Computed values

Calculations on AuF5Li2 (No. 63) with SevenNet-l3i5+D3(BJ) (machine-learned potential) (remark: doubtful: it relaxed to a cell whose proportions differ from the given one's by over 8%) yield a formation enthalpy of -2.0 eV per atom.

With PET-OMat-S (machine-learned potential), we obtain for Ag2Cu7Ni3 (No. 115) a formation enthalpy of 0.1 eV per atom.

Calculations on BaHfSi3O9 (P-6c2) with SCAN (remark: doubtful: it includes the strain energy of another functional's geometry) yield a formation enthalpy of -3.4 eV per atom.

With GGA-PBE, we obtain for Mo2ReS8Ta (No. 156) (remark: doubtful: it includes the strain energy of another functional's geometry) a formation enthalpy of -0.8 eV per atom.

With optB88-vdW, we obtain for AsCd2I (No. 160) a formation enthalpy of -0.4 eV per atom.

With revPBE, we obtain for monoclinic HfO2 (P21/c) (remark: doubtful: it includes the strain energy of another functional's geometry) a formation enthalpy of -3.4 eV per atom. Measurements on it find a formation enthalpy of -1117 kJ/mol (298 K).

With LDA, we obtain for antimony selenide bromide (No. 62) (remark: doubtful: it includes the strain energy of another functional's geometry) a formation enthalpy of -0.6 eV per atom.

Calculations on CMoN3TaTi2 (No. 156) with r²SCAN (remark: doubtful: it includes the strain energy of another functional's geometry) yield a formation enthalpy of -1.0 eV per atom.

With r2SCAN+D3(BJ), we obtain for SnBiBr (P3m1) a formation enthalpy of -0.2 eV per atom.

With PET-OMAD-S (machine-learned potential), we obtain for Al2N5Sc2Y (No. 160) (R3m order with 30% unlike pairs) a formation enthalpy of -1.6 eV per atom.

With GGA-PBEsol, we obtain for GaIn4P3Sb2 (No. 160) a formation enthalpy of -0.1 eV per atom.

Calculations on Ag2Co3 (R-3m) with r²SCAN (remark: doubtful: it includes the strain energy of another functional's geometry) yield a formation enthalpy of 0.3 eV per atom.

With GGA-PBEsol, we obtain for In2GaAs3 (Imm2) a formation enthalpy of -0.2 eV per atom.

Calculations on IrPtSi (No. 216) with LDA (remark: doubtful: it includes the strain energy of another functional's geometry) yield a formation enthalpy of -0.6 eV per atom.

With optB88-vdW, we obtain for HfSiC2 (P3m1) (remark: doubtful: it includes the strain energy of another functional's geometry) a formation enthalpy of -0.2 eV per atom.

With r²SCAN, we obtain for TaSiCSn (P3m1) (remark: doubtful: it includes the strain energy of another functional's geometry) a formation enthalpy of 0.6 eV per atom.

With GGA-PBEsol, we obtain for HfS4Zr (No. 166) a formation enthalpy of -1.4 eV per atom.

Calculations on aluminium tantalate (No. 36) with revTPSS (remark: doubtful: it includes the strain energy of another functional's geometry) yield a formation enthalpy of -2.7 eV per atom.

Calculations on Pb4GeSn3 (Cm) with GGA-PBEsol yield a formation enthalpy of 0.2 eV per atom.

With PBE+U, we obtain for Ca4EuGe5Zn5 (No. 156) a formation enthalpy of -0.5 eV per atom.

Calculations on As3Ga2In (No. 156) with GGA-PBEsol yield a formation enthalpy of -0.2 eV per atom.

With SCAN, we obtain for Al2GaIn2Sb5 (No. 8) (remark: doubtful: it includes the strain energy of another functional's geometry) a formation enthalpy of -0.2 eV per atom.

Calculations on PtSi4Ti (No. 166) with GGA-PBE yield a formation enthalpy of -0.4 eV per atom.

With LAK, we obtain for B3O6Sc (No. 5) (remark: doubtful: it includes the strain energy of another functional's geometry) a formation enthalpy of -2.9 eV per atom.